CdHg3Te4 in Amm2, shear strain of +1.8% between the [001] and [100] directions
functional: PET-MAD-S 1.6 (machine-learned potential)
remark: without LO-TO splitting
highest zone-center phonon frequency: 141 cm⁻¹

ScRhAg2 in I4/mmm
functional: PBEsol
remark: without LO-TO splitting
highest zone-center phonon frequency: 232 cm⁻¹

Sr3BiBr3 in Pm-3m
functional: r2SCAN
remark: without LO-TO splitting
highest zone-center phonon frequency: 152 cm⁻¹

Cs2PbCl2At2 in I4/mmm
functional: BEEF-vdW
remark: without LO-TO splitting
highest zone-center phonon frequency: 98 cm⁻¹

CaMgAu2Sn in I-4m2
functional: HSE06
remark: without LO-TO splitting
highest zone-center phonon frequency: 237 cm⁻¹

γ-Ge3N4, [001] axis strained uniaxially by +2%
functional: Hartree-Fock
remark: without LO-TO splitting
highest zone-center phonon frequency: 970 cm⁻¹
experimental value: unstrained Ge3N4 (Fd-3m): highest zone-centre phonon 856 cm⁻¹ (powder, Raman spectroscopy)

Mo7Rh in P4/mmm
functional: PBEsol
remark: without LO-TO splitting
highest zone-center phonon frequency: 267 cm⁻¹

WNi3Zn2 in P4/mmm
functional: PET-OMat-S (machine-learned potential)
remark: without LO-TO splitting
highest zone-center phonon frequency: 247 cm⁻¹

Pd8Zn in I4/mmm
functional: PBEsol
remark: without LO-TO splitting
highest zone-center phonon frequency: 214 cm⁻¹

Cs2KCdF6 in C2/m
functional: PBEsol
remark: without LO-TO splitting
highest zone-center phonon frequency: 413 cm⁻¹

In3GaSe3S in Cm, +0.5% uniaxial strain along [001]
functional: r²SCAN+D3(BJ)
remark: without LO-TO splitting
highest zone-center phonon frequency: 287 cm⁻¹

RaSrBr4 in R-3m, ε_biax = +3% in the (0001) plane
functional: PBEsol
remark: without LO-TO splitting
highest zone-center phonon frequency: 127 cm⁻¹

Rb2TeO3 in P321
functional: PET-OMAD-S (machine-learned potential)
remark: without LO-TO splitting
highest zone-center phonon frequency: 734 cm⁻¹

BeCdSn2P4 in I-4
functional: r2SCAN
remark: without LO-TO splitting
highest zone-center phonon frequency: 518 cm⁻¹

Ni3Pd in Pm-3m, on the lattice of Ni3Fe
functional: HISS
remark: without LO-TO splitting
highest zone-center phonon frequency: 317 cm⁻¹

KHTe in P2_1/m
functional: MACE-MPA-0 (machine-learned potential)
remark: without LO-TO splitting
highest zone-center phonon frequency: 2079 cm⁻¹

Al3P2As in P3m1, at 1 GPa
functional: PBEsol
remark: without LO-TO splitting
highest zone-center phonon frequency: 441 cm⁻¹

MgIrCuGa in F-43m
functional: HSE06
remark: without LO-TO splitting
highest zone-center phonon frequency: 312 cm⁻¹

GaTe in R-3m, [11-20] axis strained uniaxially by +1.5%
functional: rVV10
remark: without LO-TO splitting
highest zone-center phonon frequency: 264 cm⁻¹
experimental value: unstrained GaTe (C2/m): highest zone-centre phonon 284 cm⁻¹ (Raman scattering)

Zn3PtSn8 in Pm-3m
functional: HSE06
remark: without LO-TO splitting
highest zone-center phonon frequency: 150 cm⁻¹

Ga4PSb3 in P-4m2
functional: PBEsol
remark: without LO-TO splitting
highest zone-center phonon frequency: 309 cm⁻¹

Ta2CoAl3 in R-3m
functional: PBEsol
remark: without LO-TO splitting
highest zone-center phonon frequency: 552 cm⁻¹

TaNbCu3Al3 in P4mm, ε_biax = -1.5% in the (001) plane
functional: HSE06
remark: without LO-TO splitting
highest zone-center phonon frequency: 365 cm⁻¹

RbAu in Fm-3m
functional: PET-OMAD-S (machine-learned potential)
remark: without LO-TO splitting
highest zone-center phonon frequency: 69 cm⁻¹

CoPdNi4 in P3m1, [11-20] axis strained uniaxially by -1.2%
functional: r2SCAN
remark: without LO-TO splitting
highest zone-center phonon frequency: 288 cm⁻¹

Y2CuO2 in I4/mmm, lattice fixed to that of Y2AuO2
functional: MACE-MPA-0 (machine-learned potential)
remark: without LO-TO splitting
highest zone-center phonon frequency: 473 cm⁻¹

Ga3AlAsSb3 in P3m1, [11-20] axis strained uniaxially by -1%
functional: PET-OMAD-S (machine-learned potential)
remark: without LO-TO splitting
highest zone-center phonon frequency: 323 cm⁻¹

IrPtGe in F-43m
functional: r2SCAN
remark: without LO-TO splitting
highest zone-center phonon frequency: 242 cm⁻¹

Rh6CuNiAl4 in I4/mmm, ε_biax = -2.25% in the (100) plane
functional: PBEsol
remark: without LO-TO splitting
highest zone-center phonon frequency: 393 cm⁻¹

ZnAl2SnN4 in Pm
functional: PET-MAD-S 1.6+D3(BJ) (machine-learned potential)
remark: without LO-TO splitting
highest zone-center phonon frequency: 759 cm⁻¹

TaPd2Al in P4/mmm, ε_biax = +1% in the (001) plane
functional: PBEsol
remark: without LO-TO splitting
highest zone-center phonon frequency: 296 cm⁻¹

WSe3 in Im-3, -2% biaxial strain in the (001) plane
functional: MACE-MPA-0 (machine-learned potential)
remark: without LO-TO splitting
highest zone-center phonon frequency: 243 cm⁻¹